DFT results

Task: estimate the HSE06 result for La2ScAlO6 (space group I4/m) (+3% biaxial strain in the (001) plane, other dimensions held).
Answer: calculated direct gap Eg,dir 5.108 eV

Task: estimate the PBE0 result for Al6PAs2Sb3 (space group P3m1) (+2.25% biaxial strain in the (0001) plane, other dimensions held).
Answer: calculated direct gap Eg,dir 1.683 eV

Q: What does PBE+D3(BJ) give for CuGaBr4 (space group P2/m) (at the lattice parameters of CuGaCl4) (remark: doubtful: the gap is so narrow that the bands may be crossed or inverted)?
A: The calculated direct gap Eg,dir is 0.222 eV.

Q: What does GW (G0W0 from PBE) give for InGaSSe (space group P-6m2) (-3% uniaxial strain along [0001])?
A: The calculated direct gap Eg,dir is 1.086 eV.

Q: What does GLLB-SC give for rock-salt strontium oxide?
A: The calculated direct gap Eg,dir is 7.038 eV.
When it is measured, the smallest direct gap is 5.79 eV (NaCl type, single crystal, 2 K, direct gap at X point).

Task: estimate the PBEsol result for ordered NaBr0.25Cl0.75 (space group Pm-3m) (biaxial ε∥ = +4.5%, (001) plane).
Answer: calculated direct gap Eg,dir 4.501 eV

Q: What does GFN1-xTB (tight binding) give for ordered W0.25Mo0.75S1.25Se0.75 (space group Cm) (biaxial ε∥ = -0.75%, (100) plane) (remark: doubtful: it relaxed to a cell whose proportions differ from the given one's by over 8%)?
A: The calculated direct gap Eg,dir is 1.522 eV.

Q: What does GW (G0W0 from PBE) give for h-scandium nitride?
A: The calculated direct gap Eg,dir is 2.229 eV.
Experiment gives ScN (rock-salt, Fm-3m) a smallest direct gap of 2.1 eV.

Task: estimate the LDA+U result for Ba3ZrSn2O9 (space group Cmmm).
Answer: calculated direct gap Eg,dir 2.365 eV

Q: What does r2SCAN give for ordered Sc0.5In0.5N (space group C2/m) (biaxial ε∥ = +1.5%, (001) plane)?
A: The calculated direct gap Eg,dir is 1.595 eV.

Task: estimate the r2SCAN result for vacancy-ordered double perovskite cesium hexabromopalladate(IV) (space group Fm-3m).
Answer: calculated direct gap Eg,dir 0.902 eV

Task: estimate the r2SCAN+rVV10 result for CdSnZn2O4 (space group Imm2).
Answer: calculated direct gap Eg,dir 1.386 eV

Q: What does GW (G0W0 from PBE) give for Al2GaP2As (space group P3m1) (biaxial ε∥ = -1.5%, (10-10) plane)?
A: The calculated direct gap Eg,dir is 2.145 eV.

Task: estimate the HSE06@PBE result for 19H-silicon carbide (biaxial ε∥ = +3%, (0001) plane).
Answer: calculated direct gap Eg,dir 4.053 eV
In experiments on unstrained SiC (cubic, F-43m), the smallest direct gap is 6.0 eV (300 K).

Task: estimate the HSE06 result for Pb2TiSnO6 (space group P4/mmm).
Answer: calculated direct gap Eg,dir 3.070 eV

Q: What does PBEsol give for Ba2SrTi3O9 (space group P4mm) (biaxial ε∥ = +1.6%, (001) plane)?
A: The calculated direct gap Eg,dir is 1.954 eV.

Q: What does r2SCAN give for Ba3Bi2O6 (space group I4/mmm) (at the lattice parameters of Ba3In2O6)?
A: The calculated direct gap Eg,dir is 1.103 eV.

Task: estimate the B3LYP result for beta-tungsten disilicide (biaxial ε∥ = +1.5%, (10-10) plane).
Answer: calculated direct gap Eg,dir 1.481 eV

Q: What does HSE06@PBE give for In2Al5BN8 (space group P3m1)?
A: The calculated direct gap Eg,dir is 2.063 eV.

Q: What does HSE06 give for marcasite FeS2 (space group Pnnm) (-1.5% biaxial strain in the (001) plane)?
A: The calculated direct gap Eg,dir is 2.747 eV.

Q: What does PBE give for CsCl-type TlI (space group Pm-3m)?
A: The calculated direct gap Eg,dir is 2.088 eV.
Measurements on TlI (Cmcm) find a band gap of 2.8 eV.

Q: What does PW91 give for Ge2SSe (space group P21/m) (+1.2% biaxial strain in the (001) plane)?
A: The calculated direct gap Eg,dir is 1.107 eV.
Measurements on unstrained Ge2SSe (alloy, Pnma) find a smallest direct gap of 1.38 eV (polarised absorption and photoreflectance).

Q: What does HSE06 give for TiSnS2Se2 (space group P3m1) (remark: doubtful: the step to a band edge, which was taken from another method's bands, may not hold here)?
A: The calculated direct gap Eg,dir is 0.943 eV.

Q: What does HSE06@PBE give for NaMgHCl2 (space group P2/m)?
A: The calculated direct gap Eg,dir is 5.712 eV.

Q: What does HSE06@PBE give for ordered Mg0.5Zn0.5O (space group P3m1) (biaxial ε∥ = +2%, (0001) plane)?
A: The calculated direct gap Eg,dir is 3.231 eV.
As measured, Mg0.5Zn0.5O (alloy, P63mc) has a band gap of 4.5 eV (film).

Task: estimate the HSE06@PBE result for Ga2Al2PAs3 (space group Cm).
Answer: calculated direct gap Eg,dir 1.841 eV

Task: estimate the GW (G0W0 from PBE) result for tetragonal germanium dioxide (biaxial ε∥ = +2%, (001) plane).
Answer: calculated direct gap Eg,dir 2.574 eV
Experimentally, unstrained GeO2 (rutile, P42/mnm) has a band gap of 4.6 eV.

Task: estimate the LDA result for Mo4S7Se (space group Pm) (+0.75% uniaxial strain along [010]).
Answer: calculated direct gap Eg,dir 1.294 eV

Q: What does HSE06@PBE give for Hf3N4 (space group Fd-3m)?
A: The calculated direct gap Eg,dir is 2.202 eV.
As measured, Hf3N4 (cubic Th3P4 type, I-43d) has a band gap of 1.8 eV (nearly direct; spectroscopy combined with theory, soft X-ray spectroscopy).

Q: What does HSE06@PBE give for LaLuTa2O8 (space group C2)?
A: The calculated direct gap Eg,dir is 5.999 eV.

Q: What does GW (G0W0 from PBE) give for YAlO3 (space group R-3c)?
A: The calculated direct gap Eg,dir is 7.198 eV.

Task: estimate the HSE06@PBE result for ordered Ge0.25Si0.75O2 (space group C2) (under an applied pressure of 12 GPa).
Answer: calculated direct gap Eg,dir 6.766 eV